We ran r²SCAN on LiAlO2 (C2/m) and found that its cell volume per atom is 8 Å³ per atom. When LiAlO2 (P41212) is measured, the volume is 10.52 Å³/atom (diffraction).

When RbOH·H2O (Cmc21) is calculated with rev-vdW-DF2, the cell volume per atom is 12 Å³ per atom.

When MnSe (Pnma) is calculated with PBE, the cell volume per atom is 14 Å³ per atom. In experiments on MnSe (P63mc), the volume is 24.70 Å³/atom (diffraction).

We ran r²SCAN on RbMn3O6 (Cmcm, orthorhombic) and found that its cell volume per atom is 15 Å³ per atom.

When Sr2CuO3 (Immm) is calculated with r²SCAN+rVV10, the cell volume per atom is 14 Å³ per atom. In the lab, it shows a volume of 14.54 Å³/atom (diffraction).

When LiBF4 (P3121) is calculated with r²SCAN, the cell volume per atom is 12 Å³ per atom. As measured, it has a volume of 12.67 Å³/atom (200 K, diffraction).

When Be5(BF4)2F8 (P-4, tetragonal) is calculated with r²SCAN, the cell volume per atom is 19 Å³ per atom.

We ran r²SCAN on NbFe6Al6 (Immm, orthorhombic) and found that its cell volume per atom is 13 Å³ per atom.